Computed values

r2SCAN+D3(BJ) run on C8H10O4 (space group P21) finished: formation energy = -0.43 eV per atom
r2SCAN+D3(BJ) run on LaFCl2 (space group R3m), +0.5% uniaxial strain along [1-100] finished: hole mass (harmonic mean over directions) = 1.137 m_e, energy relative to the unstrained cell = 0.121 meV/atom, uniaxial stress, positive in tension = 0.418 GPa
Stillinger-Weber (force field) run on Hg3S3Te4Zn4 (space group R3m) (remark: without LO-TO splitting) finished: highest zone-center phonon frequency = 429 cm⁻¹
DFT-r2SCAN run on Ta3Pd (space group Cmmm), at 8 GPa finished: lattice constant a = 3.422 Å, lattice constant b = 4.386 Å, lattice constant c = 8.785 Å, density = 16.35 g/cm³, mean distance to the nearest neighbour = 2.733 Å, shortest distance from Ta to its first shell of neighbours = 2.717 Å
HSEsol run on Pr2O2S (praseodymium oxysulfide) (space group P-3m1) finished: net magnetic moment = 0.80 μB per atom
SevenNet-0 (machine-learned potential) run on AuO3Se (space group P21/m) (remark: without LO-TO splitting) finished: highest zone-center phonon frequency = 746 cm⁻¹
GW (G₀W₀@r2SCAN) run on Au2Bi2O2SSe (space group P4mm), at the lattice parameters of Ag2Bi2O2SSe finished: calculated band gap = 0.39 eV
DFT-PBEsol run on PbZn3SSe3 (space group P3m1) finished: mean electron effective mass = 0.74 electron masses
OFR2 run on CFe2ScTi (space group P4/mmm) finished: volume = 12.2 Å³ per atom
DFT (LDA) run on Cs2IrF6 (cesium hexafluoroiridate(IV)) (space group P-3m1) finished: density of states within about 0.2 eV of the Fermi level = 0.889 states/eV per atom, spin polarisation near the Fermi level = -97.13 %, largest spin moment on one atom = 0.483 μB
MACE-MPA-0+D3(BJ) (machine-learned potential) run on ClH2LiO (space group Pmma) finished: volume = 11.6 Å³ per atom [experiment: ClH2LiO (Cmcm): volume = 11.26 Å³/atom (173 K, diffraction)]
DFT-PBEsol run on MoV7 (space group I4/mmm) finished: volume = 13.2 Å³ per atom